When InBN2 (P3m1) is calculated with PET-OMAD-S (machine-learned potential), the largest normal-mode wavenumber at the simulation cell's Brillouin-zone center is 1132 cm-1.

We ran PBE0@PBE on ordered Mg$_{0.5}$Zn$_{0.25}$Cd$_{0.25}$O (No. 115) (2 + 2 superlattice) and found that its calculated bandgap is 3.65 eV.

We ran DFT (PBEsol) on CoPdNi$_{2}$ (No. 10) and found that its magnetic moment per atom is 0.85 μ_B/atom.

We ran DFT (PBE) on Cd$_{2}$ZnSeSTe (No. 31) (2 + 2 superlattice) and found that its volume per atom is 28.4 A^3/atom.

When a two-dimensional crystal of ScSbSe$_{2}$Te (two layers, parallel, Te over Se) is calculated with DFT-LDA (remark: doubtful), the valence band maximum below the vacuum level is 4.23 eV.

We ran DFT (PBE) on ordered AlAs$_{0.5}$P$_{0.5}$ (No. 59) (2 + 2 superlattice) and found that its calculated bandgap is 0.00 eV.

When AgPtCuAl (P4/mmm) (2 + 2 superlattice) is calculated with EAM (force field), the volume per atom is 14.8 A^3/atom.

When SrBaZr2O6 (P4/mmm) is calculated with r2SCAN meta-GGA, the formation energy per atom is -3.62 eV per atom.

Experiment gives CsCdCl3 (Pm-3m) a volume of 28.12 Å³/atom (diffraction). When cubic perovskite caesium cadmium chloride is calculated with r2SCAN meta-GGA, the volume per atom is 29.1 A^3/atom.

We ran r2SCAN meta-GGA on In2IBr (C2/m) (2 + 2 superlattice) and found that its volume per atom is 35.4 A^3/atom.

We ran rVV10 on a two-dimensional crystal of NbS$_{2}$ (niobium disulphide) (two layers, parallel, S over Nb) and found that its unit-cell parameter a is 3.412 Å, its mean nearest-neighbor separation is 2.504 Å, its vertical distance between the top and bottom atoms is 9.183 Å and its spacing d between monolayer centers in the bilayer is 6.087 Å.

We ran SCAN on a two-dimensional crystal of Bi$_{2}$S$_{3}$ (bismuth trisulfide) (two layers, parallel, S over a deeper S) and found that its valence band maximum below the vacuum level is 6.36 eV.

When a two-dimensional crystal of Bi$_{2}$Te$_{3}$ (bismuth(III) telluride) (two layers, turned 180°, Te over Te) is calculated with DFT-LDA, the bilayer E$_{bind}$ per unit area is 0.104 J/m².

We ran HSE06 hybrid DFT on a two-dimensional crystal of Zn$_{2}$PI (two layers, parallel, I over P) (remark: doubtful) and found that its CBM depth below vacuum is 3.29 eV.

We ran DFT-LDA on WZ aluminium arsenide and found that its harmonic average of the effective mass of holes over crystal directions is 0.270 m₀.

We ran DFT (PBEsol) on Mg$_{3}$Zn$_{3}$SSe$_{5}$ (No. 8) (1 + 1 superlattice) and found that its formation energy per atom is -0.94 eV per atom.

We ran vdW-DF-cx on a two-dimensional crystal of MoTe$_{2}$ (molybdenum(IV) telluride) (two layers, parallel, Te over Te) and found that its valence band maximum below the vacuum level is 4.98 eV.

We ran DFT (PBE) on TaWMo$_{2}$As$_{2}$P$_{2}$ (No. 25) (2 + 2 superlattice) and found that its DOS within ~0.4 eV of E$_{F}$ is 0.478 states/eV per atom.

Experiment gives SrH2 (Pnma) a formation enthalpy of -176.6 kJ/mol. When SrH$_{2}$ (strontium dihydride) (No. 225) is calculated with r2SCAN+D3(BJ), the formation energy per atom is -0.66 eV per atom.

We ran PET-OMAD-S (machine-learned potential) on Cs$_{2}$CdPbBr$_{6}$ (No. 123) (1 + 1 superlattice) and found that its volume per atom is 36.8 A^3/atom.

When ordered Cd$_{0.25}$Mg$_{0.25}$Zn$_{0.5}$Se$_{0.5}$S$_{0.5}$ (No. 111) (2 + 2 superlattice) is calculated with DFT (PBE), the volume per atom is 24.0 A^3/atom.

We ran DFT (PBE) on GaBiSb$_{2}$Se$_{6}$ (No. 1) (1 + 1 superlattice) and found that its density ρ is 4.970 g/cc, its mean nearest-neighbor separation is 2.543 Å, its unit-cell parameter a is 6.526 Å, its unit-cell edge length b is 7.246 Å, its c-axis length is 7.791 Å and its mean separation ⟨d⟩ between bismuth and its 3 closest neighbors is 2.771 Å.

As measured, Cu (Fm-3m) has a volume of 11.58 Å³/atom (diffraction). We ran PET-OMat-S (machine-learned potential) on Cu (copper) (No. 225) and found that its volume per atom is 11.8 A^3/atom.

We ran DFT (PBEsol) on Ti$_{2}$Sn (No. 194) and found that its formation energy per atom is -0.41 eV per atom.

We ran HSE06 hybrid DFT on In3GaAs2P2 (R3m) (1 + 1 superlattice) and found that its calculated bandgap is 0.90 eV.

We ran Stillinger-Weber (force field) on Cd$_{2}$Hg$_{2}$Zn$_{2}$Se$_{3}$S$_{3}$ (No. 6) (1 + 1 superlattice) and found that its bulk modulus B is 66 GPa.

When a two-dimensional crystal of ScSbSeTe$_{2}$ (two layers, parallel, Se over Sc) is calculated with PET-OMAD-S+D3(BJ) (machine-learned potential), the bilayer E$_{bind}$ per unit area is 0.631 J/m².

Experimentally, Ti (P63/mmc) has a density of 4.51 g/cm³ (α, hcp, 293 K) and a = 2.95, c = 4.72 Å (α, hcp, phase stable below 880 C). We ran DFT (PBE) on hcp titanium and found that its density ρ is 4.570 g/cc, its mean nearest-neighbor separation is 2.878 Å, its unit-cell parameter a is 2.939 Å, its c-axis length is 4.650 Å and its mean separation ⟨d⟩ between titanium and its 12 closest neighbors is 2.909 Å.

We ran DFT-LDA on ordered Al$_{0.5}$In$_{0.25}$Ga$_{0.25}$P$_{0.5}$As$_{0.5}$ (No. 160) (2 + 2 superlattice) and found that its average electron effective mass is 0.09 m₀.

We ran rev-vdW-DF2 on SnPtSe2S2 (Cm) (1 + 1 superlattice) and found that its formation energy per atom is -0.43 eV per atom.

When ordered Zr$_{0.5}$Ti$_{0.5}$Si (No. 11) is calculated with LAK, the DOS within ~0.4 eV of E$_{F}$ is 0.334 states/eV per atom.

We ran WC on FeMo (Pm-3m) (1 + 1 superlattice) and found that its volume per atom is 13.2 A^3/atom.